Compound; Symmetry; System; Functional; Remark; Result; observed
TiNbCN; R3m; (11-20) surface, 6.2 Å film; PET-OMAD-S (machine-learned potential); -; surface energy 3.15 J/m2; -
zinc-blende ZnS; F-43m; (110) facet, film thickness 3.8 Å; DFT-PBEsol; -; surface energy 0.42 J/m2; -
ordered Hf0.5Ti0.5Si; Pmc21; (010) facet, film thickness 5.1 Å; DFT-r2SCAN; doubtful: it includes the strain energy of another functional's geometry; surface energy 2.47 J/m2; -
palladium (Pd); -; -; DFT-PBEsol; -; volume 14.5 Å³/atom; volume 14.71 Å³/atom (diffraction)
HfSn2GeO8; P2/m; -; HSE06@PBE; -; computed band gap 3.30 eV; -
ordered Zr0.25Ti0.75Si2; Amm2; aluminum dopant on a silicon site (next to 2 Si, 4 Ti and 2 Zr), 1-in-24 replacement; DFT-r2SCAN; -; substitution energy 0.23 eV; -
MgCdSn2O6; R3; neutral Mg vacancy, 40-atom cell, from the pure elements; MACE-MPA-0+D3(BJ) (machine-learned potential); -; defect formation energy 8.27 eV; -
α-quartz GeO2; P3221; neutral Ge vacancy, 27-atom cell, Ge-rich; PBEsol+D3(BJ); doubtful: it includes the strain energy of another functional's geometry; defect formation energy 11.19 eV; -